Within rVV10, SnO (space group No. 31) (+1% (001) biaxial strain) is found to have a volume of 19.9 Å³/atom. In the lab, unstrained SnO (P4/nmm) shows a volume of 18.13 Å³/atom (296 K, diffraction).

Within PET-OMat-S+D3(BJ) (machine-learned potential), TeSePtS6 (space group No. 8) is found to have a volume of 21.4 Å³/atom.

ScInTeS5 (space group No. 1) was studied in DFT-PBEsol, where its volume equals 27.4 Å³/atom.

CdIn2SnO6 (space group No. 148) was studied in PET-MAD-S 1.6 (machine-learned potential), where its volume equals 13.4 Å³/atom.

Within TM, CsScS2 (space group P63/mmc) is found to have a volume of 25.4 Å³/atom.

BaPdAgCd (space group No. 160) was studied in MACE-MPA-0 (machine-learned potential), where its volume equals 27.7 Å³/atom.

Tl2In3P3S3 (space group No. 6) was studied in r2SCAN+SOC, where its volume equals 27.3 Å³/atom.

Within optB88-vdW, ordered Cd0.5Hg0.5S (space group No. 122) (+1.5% (100) biaxial strain) is found to have a volume of 26.6 Å³/atom.

Ga2GeS (space group No. 122) was studied in hybrid DFT (HSE06), where its volume equals 22.3 Å³/atom.

AgAu2Cu9 (space group No. 164) was studied in r2SCAN+SOC, where its volume equals 13.0 Å³/atom.

InGaS2Se (space group No. 36) (-2.25% [010] uniaxial strain) was studied in rVV10, where its volume equals 23.9 Å³/atom.

Within OFR2, RuCo3Al4 (space group P4/mmm) is found to have a volume of 11.7 Å³/atom.

SnPbAuBr7 (space group No. 1) was studied in PET-MAD-S 1.6 (machine-learned potential), where its volume equals 32.2 Å³/atom.

Within DFT (r2SCAN), CaAuZn2Sn (space group No. 107) is found to have a volume of 21.4 Å³/atom.

Within DFT-PBEsol, Cs2RbKI4 (space group Cmmm) is found to have a volume of 51.3 Å³/atom.

Within r2SCAN+rVV10, YInI4 (space group No. 12) is found to have a volume of 42.6 Å³/atom.